Calculated properties

compound & symmetry & case & functional & remark & result & measured \\
\hline
MoNbCo$_6$ & P$\bar{6}$m2 & - & PET-OMat-S (machine-learned potential) & without LO-TO splitting & highest Γ-point phonon frequency 282 1/cm & - \\
BaSc$_2$ZrS$_4$ & C2/m & +1.5% biaxial strain parallel to (001) & PBEsol & - & theoretical bandgap energy 0.0 eV & - \\
ordered In$_{0.75}$Ga$_{0.25}$Se$_{0.5}$S$_{0.5}$ & P3m1 & under 3 GPa pressure & PBE+D3(BJ) & - & unit cell dimension a 3.814 Å; unit-cell parameter c 15.56 Å; density 5.392 g/cc; mean distance to the closest neighbouring atom 2.523 Å; shortest bond length from Ga to its first coordination sphere 2.476 Å; distance from gallium to the furthest atom in its first coordination sphere 2.588 Å & - \\
rhombohedral Ge1 Hg1 O3 & R32 & under biaxial strain of -2% in the (0001) plane & LAK & doubtful: the gap is so narrow that the bands may be crossed or inverted & theoretical smallest direct gap 0.298 eV & - \\
β-CoAl & - & - & PBEsol & without LO-TO splitting & highest Γ-point phonon frequency 341 1/cm & - \\
WMo3S6Se2 & Pmm2 & - & PBE+rVV10L & doubtful & average electron effective mass 0.59 m0 & - \\
TiNb2CN2 & I4mm & +4.5% shear strain between [001] and [100] & PBE & - & mean distance to the closest neighbouring atom 2.153 Å; shortest bond length from C to its first coordination sphere 2.073 Å; distance from carbon to the furthest atom in its first coordination sphere 2.201 Å & - \\
HfZr$_2$TaSe$_8$ & R3m & under 4 GPa pressure & PET-OMAD-S (machine-learned potential) & - & volume per atom 20 Å³/atom & - \\
BaHfTi$_2$O$_7$ & Imma & - & r2SCAN & - & volume per atom 12 Å³/atom & - \\
Li$_2$CoNiO$_4$ & I$\bar{4}$m2 & - & PBEsol & doubtful & largest atomic spin magnetic moment 0.678 μ_B & - \\
CeB$_6$ & Pm$\bar{3}$m & - & PET-OMat-S (machine-learned potential) & without LO-TO splitting & highest Γ-point phonon frequency 1293 1/cm & highest zone-centre phonon 1271 cm⁻¹ (single crystal, 300 K, Raman scattering) \\
HfTiVN$_3$ & P3m1 & - & LDA & - & volume per atom 10 Å³/atom & - \\